When GeGa2O4 [Ama2] is calculated with MACE-MPA-0 (machine-learned potential), the volume is 15.5 Å³ per atom.

We ran HSEsol on PdNi2Ga intermetallic [P4/mmm, No. 123] and found that its volume is 12.4 Å³ per atom.

We ran r2SCAN on MgGa2SiN4 [Pmm2] and found that its volume is 11.1 Å³ per atom.

When ordered Cs0.75K0.25H [Cmmm, No. 65] is calculated with PET-OMat-S (machine-learned potential), the volume is 30.8 Å³ per atom.

When MoS3TaTe [P3m1, No. 156] (-1% biaxial strain in the (0001) plane) is calculated with rVV10, the volume is 20.8 Å³ per atom.

We ran r2SCAN on AlAsHgSeTe3 [P1, No. 1] and found that its volume is 32.4 Å³ per atom.

When beta-vanadia (-1.2% uniaxial strain along [100]) is calculated with r2SCAN+D3(BJ), the volume is 11.1 Å³ per atom. In experiments on unstrained V2O5 (Pmmn), the volume is 12.91 Å³/atom (diffraction).

We ran r2SCAN on B2LuO6Sc [R-3, No. 148] and found that its volume is 10.7 Å³ per atom.

We ran B3LYP on ordered K0.5Na0.5MgSn2O5F [C2/m, No. 12] and found that its volume is 16.4 Å³ per atom.

When TaZr2Mn [Immm] is calculated with LDA, the volume is 17.1 Å³ per atom.

When PRhSe [P213, No. 198] (at 10 GPa) is calculated with LDA, the volume is 15.1 Å³ per atom.

We ran PBEsol on ordered Mg0.4Zn0.6S0.8Te0.2 [R3m, No. 160] (+0.75% biaxial strain in the (0001) plane) and found that its volume is 22.4 Å³ per atom.

We ran GAM on LiO [C2/m] (-3.6% uniaxial strain along [010]) and found that its volume is 9.2 Å³ per atom. Experiment gives unstrained LiO (P63/mmc) a volume of 8.37 Å³/atom (diffraction).

When CaCu2GeSi [I4mm, No. 107] is calculated with BLYP, the volume is 18.1 Å³ per atom.

We ran r2SCAN on InC3O6H3 [R3m, No. 160] and found that its volume is 8.9 Å³ per atom.

We ran r2SCAN on CN3Zr4 [Pmmm, No. 47] and found that its volume is 12.3 Å³ per atom.

We ran SevenNet-0 (machine-learned potential) on BaCaBiH (barium calcium bismuth hydride) [P-6m2, No. 187] and found that its volume is 30.8 Å³ per atom.

We ran LDA on CuIn intermetallic [P63/mmc, No. 194] and found that its volume is 17.5 Å³ per atom.

We ran PBEsol+D3 on Li2NaAuO (lithium sodium gold oxide) [P4/mmm, No. 123] and found that its volume is 13.5 Å³ per atom.

We ran r2SCAN+rVV10 on ordered Mo0.25W0.75Te2 [P-6m2, No. 187] and found that its volume is 28.3 Å³ per atom.

When In4NAs3 [Pmm2] is calculated with rMS-RPBEl, the volume is 25.3 Å³ per atom.

We ran SG4 on ordered In0.6Ga0.4As0.2Sb0.8 [R3m, No. 160] and found that its volume is 30.8 Å³ per atom.

When ordered Hg0.5Zn0.5O [R3m, No. 160] is calculated with MACE-MPA-0 (machine-learned potential), the volume is 15.1 Å³ per atom.

When InB3N4 [P-43m] (+1% biaxial strain in the (111) plane) is calculated with SevenNet-0 (machine-learned potential), the volume is 8.3 Å³ per atom.

When ZrCo2Al intermetallic [I4/mmm, No. 139] is calculated with PET-OMat-S (machine-learned potential), the volume is 13.9 Å³ per atom.

When ordered Sr0.5Ca0.5O [P4/mmm, No. 123] is calculated with PBEsol, the volume is 15.3 Å³ per atom.

We ran HISS+SOC on ordered In0.75Al0.25P0.75As0.25 [Amm2, No. 38] and found that its volume is 24.5 Å³ per atom.

When Ag2GeHgSe3Te [Cm, No. 8] (at 4 GPa) is calculated with HSE12, the volume is 25.6 Å³ per atom.

When ClCsF6 [R-3m, No. 166] (+2% uniaxial strain along [11-20]) is calculated with r2SCAN+rVV10, the volume is 17.1 Å³ per atom.

We ran PET-MAD-S 1.6 (machine-learned potential) on S3Se2Sn6Te [C2, No. 5] (remark: doubtful: the cells may differ in a second way, such as a distortion that only some of them made, so their differences needn't come from the stated change) and found that its volume is 27.6 Å³ per atom.

When CaInPd2 [P4/mmm] is calculated with PET-OMAD-S (machine-learned potential), the volume is 18.4 Å³ per atom.

When ordered Zn0.5Cd0.25Hg0.25S0.75Se0.25 [Amm2, No. 38] is calculated with MACE-MPA-0 (machine-learned potential), the volume is 24.1 Å³ per atom.